1. Ga₄In (space group #125): GGA-PBEsol E_f 0.06 eV/atom
2. LiCa4GaAs4 (space group Cm), +2.4% uniaxial strain along [001]: GGA-PBE lowest optical phonon frequency at Γ (imaginary shown as negative) 77.29 cm^-1
3. molybdenum diselenide (MoSe₂), 2D sheet: MACE-MPA-0 (machine-learned potential) mean 2D Young's modulus 99.15 N/m
4. rock-salt CrN (space group Fm-3m): GGA-PBEsol (remark: not the ground state) bulk modulus B_0 223 GPa [measured: bulk modulus = 257 GPa (powder, 300 K, synchrotron X-ray diffraction in a large-volume press)]